Q: What does r²SCAN give for hexagonal VSiC2 in P63mc (at 5 GPa)?
A: The theoretical band gap is 0.0 eV.

Q: What does PBE give for monoclinic VTi2Hf2Si3 in Pm (-0.75% biaxial strain in the (010) plane)?
A: The magnetic moment is 0.1 μB per atom.

Q: What does AM05 give for orthorhombic TiSiO4 (titanium orthosilicate) in Cmmm?
A: The electron effective mass is 0.80 electron masses.

Q: What does PBE+D3 give for monoclinic SnIn5 in C2/m?
A: The density of states within about 0.2 eV of the Fermi level is 0.468 states/eV per atom.

Q: What does GFN1-xTB (tight binding) give for Nb2S5 in I4/mmm (at 6 GPa)?
A: The volume is 21 Å³ per atom.

Q: What does HSE06 give for an ultrathin sheet of SnHfS2Se2?
A: The ionization energy is 6.2 eV.

Q: What does HSE06 give for an ultrathin sheet of Ge2SbScSe5?
A: The theoretical smallest direct gap is 0.957 eV.

Q: What does r²SCAN give for hexagonal ordered Pt2Ge0.75Si0.25 in P-6m2?
A: The volume is 16 Å³ per atom.

Task: estimate the PET-OMat-S (machine-learned potential) result for hexagonal AlTi4GeC2 in P-6m2 (-1.2% biaxial strain in the (0001) plane).
Answer: energy relative to the unstrained cell 4.330 meV/atom and mean in-plane stress, positive in tension -4.324 GPa

Task: estimate the PET-OMAD-S (machine-learned potential) result for Mg3PSb in Pmm2.
Answer: formation energy -0.4 eV per atom

Task: estimate the PBE result for rhombohedral ordered Sc0.5In0.5N in R-3m (+4.5% uniaxial strain along [1-100], other dimensions held).
Answer: mean distance to the nearest neighbour 2.306 Å, shortest distance from N to its first shell of neighbours 2.285 Å and longest distance from N to its first shell of neighbours 2.418 Å

Task: estimate the HSE06@PBE result for anti-Ruddlesden-Popper Ca4Sb2O (+0.8% biaxial strain in the (001) plane).
Answer: theoretical smallest direct gap 2.033 eV

Task: estimate the PBE result for Cu3Au-type Cu3Pt.
Answer: density of states within about 0.2 eV of the Fermi level 0.435 states/eV per atom and mean Fermi velocity 6.007 10⁵ m/s

Q: What does PBE give for Cd3Zn3C2Te2 in Cmm2?
A: The density of states within about 0.2 eV of the Fermi level is 0.237 states/eV per atom.

Task: estimate the optB86b-vdW+U result for HgSnS2 in R3m (remark: doubtful).
Answer: hole mass (harmonic mean over directions) 0.710 m_e

Q: What does PW91 give for orthorhombic Fe3Mn in Pmm2 (+1.6% biaxial strain in the (010) plane)?
A: The volume is 11 Å³ per atom.

Q: What does PBE+U give for monoclinic Hf4Ni3PbO12 in Pm?
A: The magnetic moment is 0.1 μB per atom.

Task: estimate the PBEsol result for Ta2Nb2Mo2C3 in C2/m (-3% biaxial strain in the (001) plane).
Answer: density of states within about 0.2 eV of the Fermi level 0.377 states/eV per atom, energy relative to the unstrained cell 46.59 meV/atom and mean in-plane stress, positive in tension -19.25 GPa

Q: What does PW91 give for orthorhombic NiSi (nickel monosilicide) in Pnma (on the lattice of NiGe)?
A: The density of states within about 0.2 eV of the Fermi level is 0.347 states/eV per atom.

In the lab, CdLu2S4 (Fd-3m) shows a volume of 23.41 Å³/atom (diffraction).
Q: What does PBE give for spinel CdLu2S4?
A: The volume is 25 Å³ per atom.

Task: estimate the r²SCAN+D3(BJ) result for InGaSSe in R3m.
Answer: volume 25 Å³ per atom

Q: What does PBE give for monoclinic ordered In0.5Ga1.5O3 in Cm (+3% biaxial strain in the (010) plane)?
A: The longest distance from Ga to its first shell of neighbours is 2.210 Å and the strain normal to the (010) plane is -1.589 %.

Measurements on CsCl (Fm-3m) find a density of 3.23 g/cm³ (halite type, high-temperature phase) and a = 7.094 Å (B1, high-temperature form, above 470 C).
Task: estimate the r²SCAN result for rock salt caesium chloride.
Answer: density 3.249 g/cm³, mean distance to the nearest neighbour 3.504 Å, lattice constant a 7.008 Å and mean distance from the Cl site to its 6 nearest neighbours 3.504 Å

Q: What does PBEsol give for rhombohedral NiCoSi4 in R-3m (+2% biaxial strain in the (0001) plane)?
A: The volume is 13 Å³ per atom.